Calculated properties

crystal  space group  method  result  expt.
FeMn$_{2}$AgS$_{4}$  I$\bar{4}$2m  r²SCAN  maximum magnetic moment on an individual atom 4.08 Bohr magnetons; spontaneous magnetization 0.35 T; min(E$_{non}$-FM) − E$_{FM}$ -331 meV per magnetic atom  -
LiSrSb  P63/mmc  r2SCAN+rVV10  average volume per atom 28 Å^3/atom  LiSrSb (Pnma): volume = 27.29 Å³/atom (diffraction)
Bi$_{3}$TiZr$_{4}$  Cmcm  GGA-PBE  average volume per atom 23 Å^3/atom  -
Sr$_{2}$Ge (distrontium germanide)  Fm$\bar{3}$m  r2SCAN+rVV10  enthalpy of formation -0.6 eV/atom  -
B2 rubidium chloride  -  a fit to the RPA's screening (on r2SCAN's bands)  inverse screening length 1.31 Å⁻¹  -
YAg2  P6/mmm  r²SCAN  density ρ 7.67 g/cm^3; cohesive energy (E$_{coh}$) 3.54 eV/atom; DOS at E$_{F}$ 0.65 per eV per atom  -
CdClF  R-3m  r²SCAN  calculated smallest direct gap 3.87 eV  -
K$_{2}$BeS$_{2}$O$_{8}$  P$\bar{4}$  HSE  net magnetization 0.0 μB/atom  -